[PET-MAD-S 1.6 (machine-learned potential)] Al2NP (space group Pmc2_1): shear modulus (Hill average) = 73.49 GPa, Young's modulus (Hill average) = 186.1 GPa, Poisson's ratio (Hill average) = 0.266, Vickers hardness (empirical estimate) = 11.10 GPa, longitudinal speed of sound in a polycrystal = 9.114 km/s, transverse speed of sound in a polycrystal = 5.146 km/s
[EAM (force field)] Ag2Cu3 (space group R-3m): shear modulus (Hill average) = 30.98 GPa, Young's modulus (Hill average) = 85.15 GPa, elastic constant C11 = 157.5 GPa, elastic constant C12 = 85.65 GPa, elastic constant C13 = 83.72 GPa, elastic constant C33 = 198.9 GPa
[PET-MAD-S 1.6 (machine-learned potential)] GeScInTe4 (space group Cmme): shear modulus (Hill average) = 22.02 GPa, Young's modulus (Hill average) = 56.06 GPa, highest zone-centre vibration of the computed cell = 230.6 cm⁻¹, energy relative to the I-4m2 order = -2.883 meV/atom
[PET-OMat-S (machine-learned potential)] Sn2GeSi3N8 (space group C2): shear modulus (Hill average) = 95.33 GPa, Young's modulus (Hill average) = 245.0 GPa
[MACE-MPA-0 (machine-learned potential)] ordered Ba0.25Ca0.75 (space group Fm-3m): shear modulus (Hill average) = 6.18 GPa, Young's modulus (Hill average) = 16.20 GPa, elastic constant C11 = 15.94 GPa, elastic constant C12 = 13.42 GPa, elastic constant C44 = 15.09 GPa, Poisson's ratio (Hill average) = 0.311
[MACE-MPA-0+D3(BJ) (machine-learned potential)] SiSSe (space group P3m1): shear modulus (Hill average) = 21.70 GPa, Young's modulus (Hill average) = 56.53 GPa, elastic constant C11 = 158.7 GPa, elastic constant C12 = 56.79 GPa, elastic constant C13 = 9.48 GPa, elastic constant C33 = 49.46 GPa
[WC] hexagonal cadmium telluride: shear modulus (Hill average) = 13.93 GPa, Young's modulus (Hill average) = 37.61 GPa, elastic constant C11 = 61.45 GPa, elastic constant C12 = 34.64 GPa, elastic constant C13 = 28.26 GPa [expt.: CdTe (F-43m): shear modulus 14.2 GPa, Young's modulus 38.4 GPa]
[PET-OMAD-S (machine-learned potential)] Be-Ru-Pt compound Be2RuPt (space group P4/mmm): shear modulus (Hill average) = 98.34 GPa, Young's modulus (Hill average) = 256.2 GPa, elastic constant C11 = 339.2 GPa, elastic constant C12 = 168.1 GPa, elastic constant C13 = 143.6 GPa, elastic constant C33 = 356.8 GPa
[MACE-MPA-0+D3(BJ) (machine-learned potential)] Al4P2AsSb (space group R3m): shear modulus (Hill average) = 34.41 GPa, Young's modulus (Hill average) = 91.14 GPa, elastic constant C11 = 139.6 GPa, elastic constant C12 = 62.50 GPa, elastic constant C13 = 55.84 GPa, elastic constant C33 = 150.9 GPa
[non-SCC DFTB (tight binding)] β-silicon nitride, initial structure: P63: shear modulus (Hill average) = 106.3 GPa, Young's modulus (Hill average) = 286.6 GPa, elastic constant C11 = 457.5 GPa, elastic constant C12 = 275.1 GPa, elastic constant C13 = 188.5 GPa, elastic constant C33 = 622.8 GPa [expt.: shear modulus 123 GPa (β), Young's modulus 310 GPa (ceramic, hot-pressed, >95% Si3N4), C11 433 GPa (β, single crystal), C12 195 GPa (single crystal, Brillouin scattering), C13 127 GPa (β, single crystal), C33 600 GPa (β)]
[PET-OMAD-S (machine-learned potential)] Ge3S2Se (space group P-3m1): shear modulus (Hill average) = 36.20 GPa, Young's modulus (Hill average) = 92.46 GPa, elastic constant C11 = 116.0 GPa, elastic constant C12 = 37.18 GPa, elastic constant C13 = 54.82 GPa, elastic constant C33 = 95.90 GPa
[MACE-MPA-0 (machine-learned potential)] molybdenum zirconium nitride (MoZrN2) (space group P-6m2) (remark: doubtful: it relaxed to a cell whose proportions differ from the given one's by over 8%): shear modulus (Hill average) = 88.79 GPa, Young's modulus (Hill average) = 235.1 GPa, elastic constant C11 = 383.1 GPa, elastic constant C12 = 214.5 GPa, elastic constant C13 = 170.6 GPa, elastic constant C33 = 228.4 GPa
[MACE-MPA-0 (machine-learned potential)] strontium lead tin oxide (Sr2PbSnO6) (space group Fm-3m): shear modulus (Hill average) = 38.76 GPa, Young's modulus (Hill average) = 105.7 GPa, elastic constant C11 = 250.9 GPa, elastic constant C12 = 68.38 GPa, elastic constant C44 = 19.97 GPa, Poisson's ratio (Hill average) = 0.364
[DFT (PBE)] lithium nickel hafnium sulfide (Li2NiHfS4) (space group P2/m): shear modulus (Hill average) = 27.68 GPa, Young's modulus (Hill average) = 70.10 GPa
[PET-OMat-S (machine-learned potential)] aluminum gallium nitride (AlGa2N3) (space group P3m1): shear modulus (Hill average) = 112.9 GPa, Young's modulus (Hill average) = 278.8 GPa, elastic constant C11 = 354.9 GPa, elastic constant C12 = 100.9 GPa, elastic constant C13 = 70.13 GPa, elastic constant C33 = 385.3 GPa
[MACE-MPA-0 (machine-learned potential)] titanium tungsten oxide (TiWO5) (space group Pmn2_1): shear modulus (Hill average) = 59.46 GPa, Young's modulus (Hill average) = 157.1 GPa, Poisson's ratio (Hill average) = 0.321, longitudinal speed of sound in a polycrystal = 6.470 km/s, transverse speed of sound in a polycrystal = 3.321 km/s, elastic Debye temperature = 462.6 K
[PET-OMAD-S (machine-learned potential)] gallium selenide (Ga6Se7) (space group P2_1/m) (remark: doubtful: it relaxed to a cell whose proportions differ from the given one's by over 8%): shear modulus (Hill average) = 18.57 GPa, Young's modulus (Hill average) = 46.80 GPa, Poisson's ratio (Hill average) = 0.260, longitudinal speed of sound in a polycrystal = 3.186 km/s, transverse speed of sound in a polycrystal = 1.814 km/s, elastic Debye temperature = 214.3 K
[MACE-MPA-0+D3(BJ) (machine-learned potential)] Al2SnO5 (space group Pnma): shear modulus (Hill average) = 58.94 GPa, Young's modulus (Hill average) = 152.5 GPa, Poisson's ratio (Hill average) = 0.293, longitudinal speed of sound in a polycrystal = 6.748 km/s, transverse speed of sound in a polycrystal = 3.649 km/s, elastic Debye temperature = 531.8 K
[MACE-MPA-0 (machine-learned potential)] tin zinc selenide (SnZnSe2) (space group R-3m): shear modulus (Hill average) = 17.22 GPa, Young's modulus (Hill average) = 46.97 GPa, elastic constant C11 = 71.52 GPa, elastic constant C12 = 49.33 GPa, elastic constant C13 = 46.55 GPa, elastic constant C33 = 91.40 GPa
[GFN1-xTB (tight binding)] ordered Sn0.125Si0.875 (space group P-43m), in the GeSi7 lattice: shear modulus (Hill average) = 38.04 GPa, Young's modulus (Hill average) = 101.3 GPa, elastic constant C11 = 138.3 GPa, elastic constant C12 = 80.86 GPa, elastic constant C44 = 45.89 GPa, Poisson's ratio (Hill average) = 0.331
[PET-MAD-S 1.6 (machine-learned potential)] W7Re (space group P-4m2): shear modulus (Hill average) = 126.6 GPa, Young's modulus (Hill average) = 325.1 GPa, elastic constant C11 = 475.1 GPa, elastic constant C12 = 135.7 GPa, elastic constant C13 = 121.0 GPa, elastic constant C33 = 559.4 GPa
[PET-MAD-S 1.6 (machine-learned potential)] zinc blende indium arsenide: shear modulus (Hill average) = 23.46 GPa, Young's modulus (Hill average) = 61.63 GPa, energy relative to the wurtzite structure = -4.02 meV/atom [expt.: shear modulus 31.4 GPa (zincblende, isotropic polycrystal average), Young's modulus 74 GPa]
[GFN1-xTB (tight binding)] diamond-cubic germanium: shear modulus (Hill average) = 33.76 GPa, Young's modulus (Hill average) = 87.15 GPa, elastic constant C11 = 104.9 GPa, elastic constant C12 = 51.70 GPa, elastic constant C44 = 39.58 GPa, Poisson's ratio (Hill average) = 0.291 [expt.: shear modulus 53.82 GPa (298 K, quasi-isotropic), Young's modulus 131.6 GPa (isotropic aggregate from single-crystal data), C11 126 GPa (cubic, single crystal), C12 48.26 GPa (diamond, single crystal, 298 K, adiabatic), C44 67.3 GPa (diamond structure, elastic wave velocity), Poisson's ratio 0.27 (298 K)]
[PET-OMat-S (machine-learned potential)] Ga3Al3N4As2 (space group Cm): shear modulus (Hill average) = 57.30 GPa, Young's modulus (Hill average) = 147.4 GPa